Simulation summary

When the Sc_Ti defect (next to 3 In, 8 Pd and 3 Ti) in trigonal Ti2Pd3In (P-3m1) (site fraction 1/12) is calculated with GGA-PBEsol, the substitutional energy is -0.87 eV.
When a neutral Al-on-Ba antisite in BaAlBO3F2 (P63/m) (48-atom cell, from the pure elements) is calculated with r²SCAN+D4 (remark: doubtful: it includes the strain energy of another functional's geometry), the defect formation enthalpy ΔHf is 6.27 eV.
When Zr5In3 (Cmmm) is calculated with r²SCAN, the cell length a is 8.917 Å, the length of lattice vector b is 8.923 Å and the lattice parameter c is 4.478 Å.
As measured, InNbO4 (P2/c) has a volume of 11.96 Å³/atom (diffraction). We ran SevenNet-0 (machine-learned potential) on wolframite-type InNbO4 and found that its mean atomic volume is 12.6 Å³/atom.
When the W_Nb defect in cubic Nb3Cr3C (Fd-3m) (site fraction 1/12) is calculated with GGA-PBEsol, the average DOS within approximately ±0.4 eV of the Fermi level is 0.850 states/eV per atom.
When the (010) surface of Na2US3 (C2/m) (5.9 Å film) is calculated with r²SCAN (remark: doubtful), the ionization potential is 3.65 eV.
We ran HSE on tetragonal Mn5ZnGa4 (P4/mmm) (remark: doubtful) and found that its average DOS within approximately ±0.2 eV of the Fermi level is 0.339 states/eV per atom.
When a (100)-oriented monoclinic FrVTe2 surface (C2/c) (11.3 Å thick film) is calculated with r²SCAN, the net magnetic moment μ is 0.50 μ_B/atom.
We ran r²SCAN on MnMo5Ru2C4N4 (P3m1) (close pair) and found that its cell length a is 5.738 Å, its lattice parameter c is 11.08 Å and its shortest Mn···Mn pair distance d_min is 2.649 Å.
When rhombohedral Pt3Te2Se (R32) is calculated with PET-MAD-S 1.6 (machine-learned potential), the mean atomic volume is 21.1 Å³/atom.
We ran PBEsol+DMFT on the Va_Ge[0] defect in hexagonal Co3GaGe2 (P6/mmm) (36 atoms/cell) and found that its largest paramagnetic-state d-shell local moment at long times is 0.569 Bohr magnetons and its maximum short-time (τ = 0) d-shell moment is 1.488 Bohr magnetons.
We ran HSE on monoclinic YHf5N6 (C2/m) (remark: doubtful: it includes the strain energy of another functional's geometry) and found that its formation energy from the elements is -1.78 eV atom⁻¹.
We ran HSE on the Va_F[0] defect (site 4 of 4) in monoclinic Ge2OF4 (Cc) (28 atoms/cell) (remark: doubtful: the result may have an error that comes from the set-up or the analysis) and found that its maximum local spin moment is 0.136 Bohr magnetons.
We ran GAM on tetragonal Sc2RuAgC (P4/mmm) and found that its average DOS within approximately ±0.4 eV of the Fermi level is 0.562 states/eV per atom.
When rhombohedral NbAu2Ag (R3m) is calculated with GGA-PBEsol (remark: without LO-TO splitting), the highest optical phonon frequency at Γ is 205 cm^-1.
When the Va_In[0] defect in hexagonal TiVInC (P6_3mc) (32 atoms/cell) is calculated with r²SCAN+D3(BJ)-ATM (remark: doubtful: the cells may be in different spin or electronic states, so their differences needn't come from the stated change), the average DOS within approximately ±0.4 eV of the Fermi level is 0.513 states/eV per atom and the cell spin magnetic moment is 5.299 Bohr magnetons.
We ran r²SCAN on tetragonal VSiTe (P4/nmm) (remark: doubtful: it includes the strain energy of another functional's geometry) and found that its formation energy from the elements is -0.35 eV atom⁻¹.
When a (010)-oriented orthorhombic CuGe2P3 surface (Imm2) (11.3 Å thick film) is calculated with GGA-PBEsol, the surface energy is 0.91 J/m^2.
Experiment gives undoped ZnTiO3 (R-3) a band gap of 3.1 eV. When the Ge_Zn defect in LiNbO3-type ZnTiO3 (site fraction 1/8) is calculated with HSE (remark: doubtful), the calculated largest eigenvalue gap in the neighborhood of the Fermi level is 2.352 eV.
When a (11-20)-oriented rhombohedral Ti2GeN surface (R-3m) (9.0 Å thick film) is calculated with HSE, the calculated band gap is 0.00 eV.
When monoclinic Cd3Zn2Te5 (Cm) is calculated with GGA-PBEsol, the formation energy from the elements is -0.38 eV atom⁻¹.
When trigonal InSiO3 (P-31m) is calculated with HLE16, the threshold energy for strong absorption (10 per micrometer) is 4.005 eV, the 589 nm reflectivity is 8.674 %, the refractive index at a wavelength of 589 nm is 1.835, the extinction coefficient at 589 nm is 0.000, the refractive index at a wavelength of 193 nm is 1.924 and the extinction coefficient at 193 nm is 0.337.
When the Va_Ni[0] defect (next to 4 Co, 6 Fe and 2 Ni) in monoclinic Fe4Co3Ni3 (Pm) (40 atoms/cell) is calculated with MS-PBEl (remark: doubtful: the cells may differ in a second way, such as a distortion that only some of them made, so their differences needn't come from the stated change), the average DOS within approximately ±0.4 eV of the Fermi level is 0.779 states/eV per atom, the spin polarisation in the vicinity of the Fermi level is -57.01 %, the cell spin magnetic moment is 72.11 Bohr magnetons and the maximum local spin moment is 2.777 Bohr magnetons.
We ran optB88-vdW on the Ti_Sc defect in tetragonal ScHf2Pt2 (P4/mbm) (site fraction 1/6) and found that its average DOS within approximately ±0.4 eV of the Fermi level is 0.971 states/eV per atom.